Simulation summary

r²SCAN run on Na2HgSiSSe3 (Cm) finished: average volume per atom = 25.1 Å^3/atom
GGA-PBEsol run on Ta2GaC MAX phase (P63/mmc), +1.5% uniaxial strain along [1-100] finished: average volume per atom = 14.1 Å^3/atom
GGA-PBEsol run on Al5Ga3N4As4 (Cm) finished: average DOS within approximately ±0.4 eV of the Fermi level = 0.198 states/eV per atom
r²SCAN run on CaB2GeO6 (R-3) finished: E_form = -2.63 eV per atom
PET-OMat-S (machine-learned potential) run on WAg5Zn4 (P4/mmm) (remark: without LO-TO splitting) finished: maximum zone-center phonon frequency (no LO-TO splitting) = 173 cm⁻¹
r²SCAN run on Hg4SSeTe2 (I-4) finished: a-axis lattice constant = 6.322 Å, c = 12.62 Å, ρ = 7.695 g/cm³, ⟨dNN⟩ = 2.667 Å, minimum first-shell coordination distance d_min of Hg = 2.595 Å, longest Hg–neighbour distance in the first coordination sphere = 2.840 Å
GGA-PBEsol run on Mg2Sc2Li (I4/mmm), +2% biaxial strain in the (100) plane finished: average DOS within approximately ±0.2 eV of the Fermi level = 1.065 states/eV per atom, E_strain = 3.294 meV per atom, avg. in-plane stress (+ = tension) = 1.207 GPa
mBEEF run on UBiTe (P4/nmm), +2% isotropic strain within the (001) plane finished: net spin moment = 0.93 μ_B/atom [measured: unstrained UBiTe (P4/nmm): saturation moment per atom 0.7333 μB (single crystal, along c, 2 K, VSM magnetisation against field)]
GGA-PBEsol run on TaNb5C6 (R3), on the lattice of TaNb5N6 finished: computed VBM–CBM gap = 0.00 eV
MACE-MPA-0 (machine-learned potential) run on AuCuIn2O2Se2 (P-4m2) finished: E_form = -0.62 eV per atom
HISS+SOC run on L12 ZrIr3 (Pm-3m), under 2 GPa finished: bulk modulus = 322 GPa
PET-MAD-S 1.6 (machine-learned potential) run on ordered Cd0.5Zn0.5O (I41/amd), under 2.5 GPa finished: average volume per atom = 11.3 Å^3/atom